{"compound": "monoclinic ZrO2", "space_group": "P2_1/c", "method": "optB88-vdW", "energy of formation [eV per atom]": -3.7, "experiment": "formation enthalpy = -263.1 kcal/mol (monoclinic, 298 K)"}
{"compound": "double perovskite Cs2NaBiCl6", "method": "r²SCAN+rVV10", "lattice constant a [Å]": 10.767, "experiment": "a = 10.839 Å (cubic double perovskite, single crystal, 300 K, X-ray diffraction)"}
{"compound": "B32 LiIn", "method": "DFT (r2SCAN)", "cohesive energy [eV per atom]": 2.35}
{"compound": "NbS2Cl2", "space_group": "C2/m", "system": "on the r2SCAN+rVV10 structure", "method": "evGW0", "calculated band gap [eV]": 3.0, "experiment": "band gap = 1.89 eV (single crystal, 298 K, indirect, optical absorption)"}
{"compound": "Mo2N", "space_group": "I41/amd", "method": "hybrid DFT (HSE06)", "spin moment of Mo [μB]": 0.00}
{"compound": "scheelite-type BaWO4", "space_group": "I4_1/a", "method": "PBE0", "electronic permittivity": 3.12}
{"compound": "β-GaN", "method": "r²SCAN0", "highest phonon at Γ with LO-TO splitting [cm⁻¹]": 773, "LO phonon at Γ [cm⁻¹]": 773, "experiment": "zone-centre LO phonon = 741 cm⁻¹ (zincblende, 300 K, Raman scattering)"}
{"compound": "cubic perovskite LiBaF3", "method": "HSEsol", "energy of formation [eV per atom]": -3.7}
{"compound": "alunite (KAl3(SO4)2(OH)6)", "method": "B3LYP", "lattice constant a [Å]": 7.038, "lattice constant c [Å]": 17.820, "experiment": "a = 6.982, c = 17.32 Å (alunite)"}
{"compound": "xenotime TmPO4", "method": "r²SCAN+rVV10", "remark": "without LO-TO splitting", "top optical phonon [cm⁻¹]": 1075, "experiment": "highest zone-centre phonon = 1061 cm⁻¹ (295 K, micro-Raman)"}
{"compound": "L12 ScPt3", "space_group": "Pm-3m", "method": "PBE0", "lattice constant a [Å]": 3.971, "experiment": "a = 3.958 Å (diffraction)"}
{"compound": "MnPSe3", "space_group": "R-3", "method": "r²SCAN+D4", "lattice constant a [Å]": 6.356, "lattice constant c [Å]": 20.201, "experiment": "a = 6.394, c = 20.019 Å (100 K)"}
{"compound": "Tl3AsSe3", "space_group": "R3m", "method": "RPBE, Reuss's bound, as under hydrostatic pressure", "remark": "it relaxed far from the starting structure", "bulk modulus [GPa]": 2}
{"compound": "rubidium-intercalated graphite (RbC8)", "method": "BLYP", "longitudinal speed of sound [km/s]": 8.39, "transverse speed of sound [km/s]": 5.15, "Debye temperature [K]": 256, "experiment": "Debye temperature = 361.9 K (calorimetric, low-temperature calorimetry)"}
{"compound": "YNiSb", "space_group": "F-43m", "method": "optB86b-vdW", "calculated least direct gap [eV]": 1.19}
{"compound": "AgAsSe2", "space_group": "R-3m", "method": "hybrid DFT (HSE06)", "calculated least direct gap [eV]": 1.18, "experiment": "AgAsSe2 (rocksalt (B1), Fm-3m): band gap = 0.9 eV"}
{"compound": "Ni2ZrAl", "space_group": "Fm-3m", "method": "DFT (PBEsol)", "energy of formation [eV per atom]": -0.6}
{"compound": "L12 LaPd3", "method": "PBE+D3", "lattice constant a [Å]": 4.165, "experiment": "a = 4.226 Å (295 K)"}
{"compound": "CoBr2", "space_group": "P-3m1", "method": "revPBE+D3", "remark": "D3 may have made this false; in its own antiferromagnetic order", "net moment [μB per atom]": 0.0}
{"compound": "Fe3Si", "space_group": "Fm-3m", "method": "r²SCAN+D4", "lattice constant a [Å]": 5.604, "experiment": "a = 5.64 Å"}
{"compound": "Li2MoO3(TeO3)", "space_group": "P2_1/c", "system": "on the r2SCAN structure", "method": "G0W0 from r²SCAN", "calculated least direct gap [eV]": 5.30}
{"compound": "Lu5Sn3", "space_group": "P6_3/mcm", "method": "DFT (r2SCAN)", "lattice constant a [Å]": 8.733, "lattice constant c [Å]": 6.380}
{"compound": "corundum-type Mg4Ta2O9", "space_group": "P-3c1", "method": "rVV10", "lattice constant a [Å]": 5.211, "lattice constant c [Å]": 14.195, "experiment": "a = 5.163, c = 14.035 Å (single crystal, single-crystal X-ray diffraction)"}
{"compound": "RbSn2Br5", "space_group": "I4/mcm", "system": "on the r2SCAN+rVV10 structure", "method": "HSE06 with spin-orbit coupling", "calculated band gap [eV]": 3.0, "experiment": "band gap = 3.08 eV (powder, diffuse reflectance)"}
{"compound": "monoclinic WO2", "method": "vdW-DF2", "spin moment of W [μB]": 0.00}
{"compound": "GdAlO3 perovskite", "space_group": "Pnma", "method": "rev-vdW-DF2", "isotropic shear modulus [GPa]": 114, "isotropic Young's modulus [GPa]": 286, "isotropic Poisson's ratio": 0.252, "elastic constant C11 [GPa]": 287, "elastic constant C12 [GPa]": 119, "elastic constant C13 [GPa]": 118, "experiment": "shear modulus = 120 GPa (perovskite, isotropic aggregate value)"}
{"compound": "rock-salt PbTe", "space_group": "Fm-3m", "method": "SCAN", "energy of formation [eV per atom]": -0.4, "experiment": "formation enthalpy = -73.2 kJ/mol (B1, 298 K)"}
{"compound": "tetragonal TlS", "space_group": "I4/mcm", "system": "on the r2SCAN+rVV10 structure", "method": "CAM-B3LYP", "calculated band gap [eV]": 3.6, "experiment": "band gap = 0.9 eV"}
{"compound": "rocksalt CaSe", "space_group": "Fm-3m", "method": "B3LYP", "isotropic shear modulus [GPa]": 33.2, "isotropic Young's modulus [GPa]": 80.8, "isotropic Poisson's ratio": 0.216, "elastic constant C11 [GPa]": 100, "elastic constant C12 [GPa]": 21.1, "elastic constant C13 [GPa]": 21.1}
{"compound": "SbTeI", "space_group": "C2/m", "method": "PBE0", "volume [Å³ per atom]": 38, "experiment": "volume = 34.63 Å³/atom (diffraction)"}
{"compound": "Bi12SiO20", "space_group": "I23", "method": "revTPSS", "bulk modulus [GPa]": 62, "experiment": "bulk modulus = 63 GPa (powder, synchrotron X-ray diffraction under pressure)"}
{"compound": "ferroelectric NaNO2", "method": "hybrid DFT (HSE06)", "calculated least direct gap [eV]": 4.70, "experiment": "optical gap = 3.14 eV (single crystal, 298 K, approximate, optical absorption edge)"}